Simulation summary

Q: What does r2SCAN give for layered perovskite distrontium iridium tetroxide?
A: The normalized volume derivative of the magnetic moment, (V/M)(dM/dV) is 0.11 and the bulk modulus is 143 GPa.
Experiment gives it a bulk modulus of 162 GPa (20 K, synchrotron powder XRD in a diamond anvil cell with helium).

Q: What does r2SCAN give for tetragonal Sc₂ZrGa (space group P4/mmm)?
A: The Sc 3d projected DOS at the Fermi level (states/eV per Sc atom) is 0.84, the Zr 4d projected DOS at the Fermi level (states/eV per Zr atom) is 0.94, the Ga 4s projected DOS at the Fermi level (states/eV per Ga atom) is 0.011 and the Ga 4p projected DOS at the Fermi level (states/eV per Ga atom) is 0.20.

Q: What does r2SCAN give for orthorhombic Ca₃Zn₉Al₂ (space group Immm)?
A: The 3d-projected electron count per Zn site in the occupied bands is 10, the centroid of the occupied Zn 3d PDOS (EF = 0) is -7.57 eV, the 3p-projected electron count per Al site in the occupied bands is 3.4 and the centroid of the occupied Al 3p PDOS (EF = 0) is -3.08 eV.

Q: What does r2SCAN give for monoclinic Cs₂Cu₃SnF₁₂ (space group P2₁/c)?
A: The average electron effective mass is 11.00 m0.

Q: What does r²SCAN+rVV10 give for monoclinic Na₃La₂NpSe₆ (space group C2/m)?
A: The hull distance is 0.0 meV per atom, the cohesion energy is 4.67 eV/atom and the calculated density is 5.31 g cm⁻³.

Task: estimate the r²SCAN+rVV10 result for cubic perovskite caesium lead iodide.
Answer: energy separation ΔE to the next valence band 0.99 eV

Task: estimate the r²SCAN+rVV10 result for RbY2InSe4 (space group P-6m2).
Answer: 4p-projected electron count per Se site in the occupied bands 4.8 and Se 4p-band center vs. VBM (occupied states) -2.44 eV

Task: estimate the r²SCAN shifted to the HSE06 gap result for orthorhombic AcMgH₅ (space group Cmcm).
Answer: real part of the refractive index for E ∥ a at 589 nm 2.42, b-axis refractive index at 589 nm 2.35 and RI at 589 nm (along c) 2.41